Formula & Space group & Case & Functional & Remark & Result & experiment \\
\hline
Si3Ge & P-4m2 & - & GFN1-xTB (tight binding) & - & bulk modulus 81 GPa & - \\
ScTi3N4 & Pm-3m & neutral N vacancy (next to 2 Sc and 4 Ti), 32-atom cell, from the pure elements & PBE & - & ΔE$_{f}$ 2.9 eV & - \\
rutile germanium oxide (100) surface & P4$_{2}$/mnm, tetragonal & t$_{film}$ = 11.1 Å & rigid-ion Morse (force field) & - & surface energy per unit area 2.1 J/m² & - \\
monoclinic Cr$_{3}$Se$_{4}$ (001) surface & - & t$_{film}$ = 17.2 Å & PBEsol & - & vacuum work function 4.8 eV & - \\
rhombohedral ordered K$_{0.5}$Na$_{0.5}$SbO$_{3}$ & R3, rhombohedral & - & PBE & doubtful & harmonic mean of the directional hole effective masses 5.021 m₀ & - \\
Y2Se2HI & Pmm2 & As substituting for Se (10-fold site), 1 in 8 & LDA & doubtful & total magnetic moment per cell 0.000 μ_B; maximum spin magnetic moment on a single atom 0.000 μ_B & - \\
NaLiBa2H6 & Fm-3m & Cd substituting for Na, 1 in 4 & PBE & - & unit-cell edge length a 8.255 Å; mean distance between the dopant and its 6 nearest neighbours 2.030 Å; volumetric strain based on volume per atom 0.238 % & - \\
ordered AlTe$_{0.5}$Se$_{0.125}$S$_{0.375}$ & - & 2D slab & PBEsol & - & harmonic mean of the directional hole effective masses 0.209 m₀ & - \\
monoclinic Al$_{6}$AsP$_{3}$Sb$_{2}$ & C2, monoclinic & - & PET-OMat-S (machine-learned potential) & - & mean atomic volume 24 Å³/atom & - \\
triclinic SnHfSi$_{2}$O$_{8}$ & P1, triclinic & - & r2SCAN+rVV10 & doubtful & harmonic mean of the directional hole effective masses 3.284 m₀ & - \\
trigonal ordered InP$_{0.5}$Sb$_{0.5}$ (11-20) surface & P3m1, trigonal & t$_{film}$ = 8.9 Å & revPBE+D3(BJ) & doubtful: it includes the strain energy of another functional's geometry & surface energy per unit area 0.6 J/m² & - \\
CoNi2Si6 & Immm & (001) surface, 17.0 Å film & PBEsol & - & mean nearest-neighbour (NN) spacing 2.296 Å; height difference between the highest and lowest nuclei in the film 15.14 Å; smallest interatomic separation 2.246 Å & - \\
orthorhombic germanium(II) sulfide & Pnma, orthorhombic & 2D slab, 3 monolayers & PBE0@PBE & - & ionization potential (IP) 5.6 eV & GeS (orthorhombic (GeS-type, Pnma)): ionisation energy = 5.7 eV (photoemission) \\
Li4ZnCdCl8 & F-43m & - & SevenNet-l3i5 (machine-learned potential) & - & formation energy per atom -1.5 eV atom⁻¹ & - \\
trigonal Al$_{2}$Cr$_{3}$TiC$_{2}$ & P3m1, trigonal & Nb atom occupying a Cr lattice site (site 3 of 3), x_Nb = 16.7% & r2SCAN & - & D(E) averaged from about 0.4 eV below to about 0.4 eV above E$_{F}$ 0.634 states/eV per atom & - \\
monoclinic PdPt$_{4}$ (100) surface & C2/m, monoclinic & t$_{film}$ = 12.0 Å & r2SCAN & - & vacuum work function 5.5 eV & - \\
manganese monoantimonide & - & (10-10)-oriented slab, ≈10-Å-thick layer & PBEsol & - & D(E) averaged from about 0.2 eV below to about 0.2 eV above E$_{F}$ 0.680 states/eV per atom; electron spin polarization in an energy window around E$_{F}$ 2.62 %; maximum spin magnetic moment on a single atom 3.076 μ_B & - \\
rutile-type silicon dioxide (100) surface & - & t$_{film}$ = 10.6 Å & PBEsol & doubtful: it includes the strain energy of another functional's geometry & surface energy per unit area 1.3 J/m² & SiO2 (amorphous): mean surface energy = 0.26 J/m² (296 K, total surface energy (enthalpy), heat of solution) \\
cubic chromium monosilicide (001) surface & P2$_{1}$3, cubic & t$_{film}$ = 4.5 Å & PBE & - & vacuum work function 4.6 eV & CrSi (P213): work function = 3.47 eV (298 K) \\
hexagonal InMo$_{3}$Te$_{3}$ & P6$_{3}$/m, hexagonal & - & PBEsol & without LO-TO splitting & maximum zone-center phonon frequency (no LO-TO splitting) 272 1/cm & - \\
rhombohedral Al$_{2}$CS (11-20) surface & R3m, rhombohedral & t$_{film}$ = 13.8 Å & HSE06@PBE & - & calculated lowest direct band-gap energy E$_{dir}$ 1.708 eV & - \\
D022-Ga$_{3}$Ti (100) surface & - & t$_{film}$ = 5.7 Å & SCAN & - & D(E) averaged from about 0.2 eV below to about 0.2 eV above E$_{F}$ 0.802 states/eV per atom & - \\
trigonal CuAuInSb (11-20) surface & P3m1, trigonal & t$_{film}$ = 6.5 Å & PBEsol & - & D(E) averaged from about 0.2 eV below to about 0.2 eV above E$_{F}$ 0.550 states/eV per atom & - \\
tetragonal Pd$_{2}$ThSi$_{2}$ (100) surface & I4/mmm, tetragonal & t$_{film}$ = 4.2 Å & LDA & - & vacuum work function 4.5 eV & - \\
monoclinic ordered In$_{0.5}$Ga$_{0.5}$Sb & Cm, monoclinic & - & PET-OMat-S (machine-learned potential) & without LO-TO splitting & maximum zone-center phonon frequency (no LO-TO splitting) 129 1/cm & - \\
orthorhombic MnOF & Pnma, orthorhombic & 2D slab, 2 monolayers & r2SCAN+rVV10 & - & vacuum work function 7.2 eV & - \\
rock-salt rubidium fluoride (001) surface & - & t$_{film}$ = 17.2 Å & PBE & - & calculated band-gap energy 4.9 eV & bulk RbF (Fm-3m): band gap = 10.4 eV \\
tetragonal CuZrSiAs (100) surface & P4/nmm, tetragonal & t$_{film}$ = 7.3 Å & PBEsol & - & surface energy per unit area 1.8 J/m² & - \\
monoclinic WNbS$_{4}$ & Cm, monoclinic & 2D slab, 2 monolayers & PBE+D3(BJ) & - & vacuum work function 5.9 eV & - \\
ZrTiCSe & R3m & neutral Zr interstitial, 28-atom cell & RPBE & - & D(E) averaged from about 0.4 eV below to about 0.4 eV above E$_{F}$ 0.437 states/eV per atom & - \\
iridium & - & - & PBEsol & - & D(E) averaged from about 0.4 eV below to about 0.4 eV above E$_{F}$ 0.948 states/eV per atom; Hill-averaged shear modulus G$_{H}$ 243.4 GPa; VRH Young's modulus 604.8 GPa; C$_{11}$ 651.8 GPa; C$_{12}$ 260.9 GPa; C$_{44}$ 281.9 GPa & shear modulus = 209 GPa (polycrystal, 298 K), Young's modulus = 520 GPa (polycrystal, annealed), C11 = 599.47 GPa (single crystal, 298 K), C12 = 242 GPa (fcc, 298 K), C44 = 256 GPa (fcc, 298 K) \\
cubic ordered Si$_{0.25}$Ge$_{0.75}$C & P-43m, cubic & - & PBE & - & ε$_{∞}$ (isotropic average) 7.829; orientationally averaged refractive index in the long-wavelength limit 2.798; n$_{e}$ − n$_{o}$ 0.000 & - \\